Computed values

SrAgCuSi₂ in I4̄m2, No. 119 | SevenNet-l3i5 (machine-learned potential) | bulk modulus: 75 GPa
kagome iron germanide, -2.4% [11̄00] uniaxial strain | HSE06 | net moment: 1.34 μB/atom; vs measured: unstrained FeGe (cubic B20, P213): saturation moment per atom 0.5 μB